Simulation summary

formula  symmetry  system  experimental value  method  theoretical E_gap [eV]
chiolite (Na5Al3F14)  -  -  -  AM05  6.70
bismite (Bi2O3)  -  on the r2SCAN structure  band gap 2.8 eV (α, monoclinic)  HSE06 with spin-orbit coupling  3.08
spinel HgCr2S4  -  -  optical gap 1.4 eV (optical absorption edge)  HSE06  1.00
alpha-SrSiO3  C2/c  -  -  PBEsol  4.66
MnI2  P-3m1  on the r2SCAN+U+rVV10 structure  MnI2 (P-3m1): band gap 4.4 eV (film, 1 layer, scanning tunnelling microscopy and spectroscopy)  CAM-B3LYP  6.03
IrS2  Pnma  -  optical gap 0.9 eV (300 K, direct)  PBE0  2.09
cubic CsPbCl3  Pm-3m  on the r2SCAN+rVV10 structure  -  CAM-B3LYP  5.18
Sr2ZnSn2OS6  P-421m  on the r2SCAN structure  band gap 3.52 eV  an optimally tuned hybrid with spin-orbit coupling  3.94
Ga4SnS7  Pc  -  band gap 3.1 eV  HSE06  3.19
clausthalite (PbSe)  -  on the r2SCAN+rVV10 structure  band gap 0.28 eV (cubic)  G0W0 from PBE  0.73
cotunnite (PbCl2)  Pnma  -  band gap 4.88 eV (orthorhombic, 298 K)  HSE06, corrected for spin-orbit coupling  4.16
La2O2Te  I4/mmm  on the r2SCAN structure  -  G0W0 from r2SCAN  3.35
parawollastonite-type CdSiO3  -  -  band gap 5.1 eV (powder, 10 K, synchrotron UV-VUV luminescence excitation edge)  B3LYP  4.59
rock-salt AgBr  Fm-3m  on the r2SCAN structure  band gap 2.5 eV (powder, UV-vis diffuse reflectance)  B3LYP  2.32
CrOCl  Pmmn  on the r2SCAN+U+rVV10 structure  band gap 3.2 eV  LC-ωPBE  8.89
trirutile ZnSb2O6  -  -  band gap 3.31 eV (single crystal, 295 K, UV-vis absorption edge)  MS2  1.14